- ZrB₂C [R3̄m]: DFT-LDA volume 9.6 Å³/atom
- Fe₅Co₂Pd intermetallic [I4̄m2], +1.5% biaxial strain in the (001) plane: EAM (force field) volume 11.9 Å³/atom
- C4H8N3O4P [P1]: rVV10 volume 9.3 Å³/atom; vs expt.: volume 9.61 Å³/atom (293 K, diffraction)
- lithium magnesium tin sulfide Li₂MgSnS₄ [Pc]: MACE-MPA-0 (machine-learned potential) volume 22.8 Å³/atom